Calculated properties

W3MoSi8 (space group Immm), (010) surface, 11.8 Å film by DFT-PBE → surface energy γ 2.46 J m⁻²
FeB-type TiB by SCAN → DOS near EF (about ±0.2 eV) 0.453 states/eV per atom
GeSi2N4 (space group Cc, No. 9), Sb incorporated on the Ge sublattice, sublattice concentration 1/4 by DFT-PBEsol (remark: doubtful: it includes the strain energy of another functional's geometry) → substitutional energy 3.72 eV
fcc La (space group Fm-3m, No. 225), (001) surface plane, 15.4 Å thick film by DFT (LDA) (remark: doubtful) → DOS near EF (about ±0.2 eV) 1.664 states/eV per atom
HfSeTe (space group P3m1), sheet, 1 layer by DFT (LDA) → calculated electronic band gap 0.00 eV
ordered MgS0.75Te0.25 (space group P3m1, No. 156), I incorporated on the Te sublattice, sublattice concentration 1/4 by DFT (LDA) (remark: doubtful) → M_tot per cell 0.003 Bohr magnetons, maximum spin magnetic moment on a single atom 0.000 Bohr magnetons
NiPtTe2 (space group R3m, No. 160), neutral vacancy on the Pt sublattice, calculated in a cell of 28 atoms by DFT-PBEsol → avg. 1NN radial relaxation around the defect (+ outward, − inward) -0.550 Å, max. displacement of host atoms 0.702 Å
TlI (space group Fm-3m, No. 225) by PET-MAD-S 1.6 (machine-learned potential) → volume per atom 43.6 Å3/atom; vs expt.: TlI (Pm-3m): volume = 36.99 Å³/atom (diffraction)
TaNbAsP (space group Pc), (010) surface, 14.5 Å film by BLYP (remark: doubtful: it includes the strain energy of another functional's geometry) → surface energy γ 1.33 J m⁻²
NbSiC2 (space group P63mc), neutral Si vacancy, 32-atom cell, from the pure elements by PET-OMat-S (machine-learned potential) → formation enthalpy 4.18 eV
Pt6GaSn (space group P4/mmm), In substituting for Sn, 1 in 4 by optB88-vdW → DOS near EF (about ±0.4 eV) 0.512 states/eV per atom
BN (space group F-43m), (110) surface, 7.7 Å film by DFT (LDA) → E_vac − E_CBM 4.61 eV; vs expt.: BN (cubic, F-43m): electron affinity = -0.3 eV
γ-MoC, (11-20) surface plane, 4.4 Å thick film by DFT (r2SCAN) → calculated electronic band gap 0.00 eV; vs expt.: bulk MoC (phase not stated): band gap = 0 eV (a metal, no gap)
FeV (space group Pm-3m, No. 221) by PET-OMat-S (machine-learned potential) → volume per atom 11.9 Å3/atom; vs expt.: volume = 12.32 Å³/atom (diffraction)
karrooite (Ti2MgO5) (space group Cmcm, No. 63), (001) surface plane, 5.1 Å thick film by WC → ionization potential (IP) 6.06 eV
W (space group Im-3m), Mo substituting for W, 12.5% Mo by SCAN → DOS near EF (about ±0.4 eV) 0.461 states/eV per atom